DFT results

PW91 gives Rh2Ir (space group P-3m1) a density of states within about 0.2 eV of the Fermi level of 1.230 states/eV per atom.
GGA-PBEsol gives NaCl-type lithium hydride (remark: without LO-TO splitting) a highest zone-center phonon frequency of 622 cm-1. As measured, it has a highest zone-centre phonon of 590.4 cm⁻¹ (zone-centre TO phonon).
vdW-DF-cx predicts that 1T-chromium diselenide (-1.5% biaxial strain in the (0001) plane) has a density of states within about 0.2 eV of the Fermi level of 0.569 states/eV per atom, a mean Fermi velocity of 3.684 10⁵ m/s, a spin polarisation near the Fermi level of 71.96 % and a largest spin moment on one atom of 2.438 μB.
GGA-PBEsol gives Ga2FeSe4 (space group P-42m) (remark: not the ground state) a net magnetic moment of 0.6 μB/atom.
r²SCAN gives Si3C (space group P-4m2) (+2.4% biaxial strain in the (001) plane) (remark: without LO-TO splitting) a highest zone-center phonon frequency of 604 cm-1.
EAM (force field) gives AgAuNi2 (space group Pmm2) (-3% uniaxial strain along [100]) a volume of 14 Å³/atom.
GGA-PBEsol predicts that SnGe3S4 (space group C2/m) (-2% biaxial strain in the (001) plane) has a calculated band gap of 0.0 eV. In experiments on Ge0.75Sn0.25S (Pnma), the band gap is 1.4 eV (nanostructure, diffuse reflectance).
RPBE gives cobalt monosilicide (CoSi) (space group Pnma) a volume of 12 Å³/atom.